DFT-LDA gives NbNi3 (P63/mmc) (remark: doubtful: it includes the strain energy of another functional's geometry) a formation energy of -0.3 eV per atom. When NbNi3 (Pmmn) is measured, the formation enthalpy is -127.2 kJ/mol (powder, calorimetry).
DFT (PBEsol) predicts that SrNaSb (No. 216) has a formation energy of -0.8 eV per atom.
PET-OMat-S (machine-learned potential) gives Sn3Ni2 (No. 164) a formation energy of -0.1 eV per atom.
TPSS gives Pd2Lu2Li2SiGe (No. 160) (1 + 1 superlattice) a hole mass (harmonic mean over directions) of 0.224 m_e.
DFT (r2SCAN) predicts that Cu5In (P-62m) has a theoretical band gap of 0.0 eV.
PET-MAD-S 1.6 (machine-learned potential) predicts that CdPbAs2 (I-42d) has a formation energy of -0.1 eV per atom.
DFT (r2SCAN) predicts that MnNiN (P2/m) (1 + 1 superlattice) has a magnetic moment of 0.7 μB per atom.
hybrid DFT (HSE06) predicts that Co4Nb3Ta (No. 107) has a formation energy of 0.3 eV per atom.
r2SCAN+rVV10 gives HfNbSe2Te2 (P3m1) a bulk modulus of 33 GPa.
OFR2 predicts that Al2Y3Cd (No. 123) has a density of states within about 0.4 eV of the Fermi level of 0.545 states/eV per atom.
PBEsol+D3(BJ) predicts that a sheet of GaSe has an ionization energy of 5.5 eV.
DFT (r2SCAN) gives GaLaTeSe (No. 6) (2 + 2 superlattice) an electron effective mass of 0.50 electron masses.
DFT (r2SCAN) gives γ-CuTi-type AgTi a formation energy of -0.1 eV per atom. In experiments on it, the formation enthalpy is -3.199 kJ/mol, or -0.01658 eV/atom (powder, direct synthesis calorimetry).
vdW-DF3-opt1 gives SnZnHf4 (No. 123) (1 + 1 superlattice) a volume of 20 Å³ per atom.
DFT (PBEsol) gives L10 NiCo (1 + 1 superlattice) a density of states within about 0.4 eV of the Fermi level of 1.172 states/eV per atom, a spin polarisation near the Fermi level of -69.94 %, a largest spin moment on one atom of 1.650 μB, a magnetocrystalline anisotropy (positive for an easy axis) of 0.081 meV/atom, a magnetocrystalline anisotropy per volume (positive for an easy axis) of 1.247 MJ/m³ and an orbital moment of the most magnetic element of 0.082 μB. When Co0.5Ni0.5 (alloy, Fm-3m) is measured, the magnetic anisotropy constant is -0.0108 MJ/m³ (293 K, K1; composition in %). When NiCo (alloy, Fm-3m) is measured, the ordered moment is 1.8 μB (for Co, neutron diffuse scattering).
DFT (r2SCAN) predicts that Ba2ZrNbO6 (P4/mmm) (1 + 1 superlattice) has a formation energy of -3.4 eV per atom.
DFT (r2SCAN) gives Mg2SnGeO6 (Amm2) (2 + 2 superlattice) a mean distance from Sn to its 6 nearest neighbours of 2.063 Å.
r2SCAN+D3(BJ) gives AlGaSeS (No. 156) a formation energy of -0.9 eV per atom.
DFT (PBEsol) predicts that IrRuTi2 (No. 225) has a volume of 14 Å³ per atom.
hybrid DFT (HSE06) predicts that GaAlPd2 (No. 123) (3 + 3 superlattice) has a bulk modulus of 156 GPa.
DFT (PBEsol) predicts that Ga2ZnCoSc4 (No. 166) has a formation energy of -0.5 eV per atom.
BEEF-vdW gives Ta2ZrN (No. 129) a density of states within about 0.4 eV of the Fermi level of 0.684 states/eV per atom.
SCAN+rVV10 gives MnTaO2F4 (No. 123) (2 + 2 superlattice) (remark: not the ground state; doubtful: it includes the strain energy of another functional's geometry) a formation energy of -2.7 eV per atom.
DFT-LDA gives scandium monoselenide (No. 194) a density of states within about 0.4 eV of the Fermi level of 0.533 states/eV per atom.